tetragonal YCo2Ge2 (space group I4/mmm, No. 139), +1.5% biaxial strain in the (001) plane | BEEF-vdW | volume: 16.2 Å3/atom
coesite (silicon(IV) oxide), -0.5% biaxial strain in the (010) plane | PBEsol | volume: 11.5 Å3/atom [experimental value: unstrained SiO2 (C2/c): volume = 11.38 Å³/atom (diffraction)]
Al2Sn2Se3S (space group Fmm2) | r2SCAN | volume: 25.8 Å3/atom
TiTa2C2 (space group Immm) | SevenNet-0 (machine-learned potential) | volume: 12.7 Å3/atom